BiScLi2Te4 in P2/m, #10, on the lattice of Li2YBiTe4 by HSE → mean distance to the nearest neighbour 3.026 Å, mean distance from the Sc site to its 6 nearest neighbours 2.988 Å
Mg2Pd2Al in Immm, +0.5% uniaxial strain along [001] by HSE → volume 17.5 Å³/atom
MgZn3STe3 in R3m, on the lattice of CdZn3STe3 by r²SCAN (remark: without LO-TO splitting) → highest zone-center phonon frequency 318 cm-1
Sc2Zn2MgO6 in R3m, #160 by SevenNet-l3i5 (machine-learned potential) (remark: without LO-TO splitting) → highest zone-center phonon frequency 644 cm-1
Cd2HgS3 in Cmc21 by HSE → calculated smallest direct gap 1.620 eV
Sr4La in R-3m, #166 by r²SCAN → formation energy 0.11 eV/atom
CoIrNb in P6_3/mmc, #194, +2.4% uniaxial strain along [11-20] by GGA-PBEsol → lowest optical phonon at the zone centre (negative if imaginary) 89.59 cm⁻¹
AuCa2 in Cmce, #64, +1% uniaxial strain along [100] by HISS → volume 35.0 Å³/atom
MgScCu4 in F-43m, +1% uniaxial strain along [111] by HSE (remark: without LO-TO splitting) → highest zone-center phonon frequency 280 cm-1
Al5IrTi in P4/mmm, #123 by PET-OMat-S (machine-learned potential) → volume 16.4 Å³/atom
WVSe2Te2 in P3m1, #156 by r²SCAN → density of states within about 0.2 eV of the Fermi level 0.111 states/eV per atom, spin polarisation near the Fermi level 15.14 %, largest spin moment on one atom 1.129 μB
Na2H2ClF3 in Pm, +1.5% biaxial strain in the (001) plane by r²SCAN → volume 14.3 Å³/atom
SrAl2SiSn in P3m1, #156 by HSE → lowest optical phonon at the zone centre (negative if imaginary) 58.03 cm⁻¹
NaHS in I4/m, +2.4% biaxial strain in the (001) plane, other dimensions held by r²SCAN → static dielectric constant 9.1
zinc-blende ZnSe in F-43m by DSH → calculated band gap 2.84 eV; vs measured: band gap 2.7 eV (bulk)
SrSiO3 in Pm-3m, #221, at 15 GPa by AM05 → volume 9.2 Å³/atom; vs measured: SrSiO3 (C2/c) at ambient pressure: volume 14.92 Å³/atom (293 K, diffraction)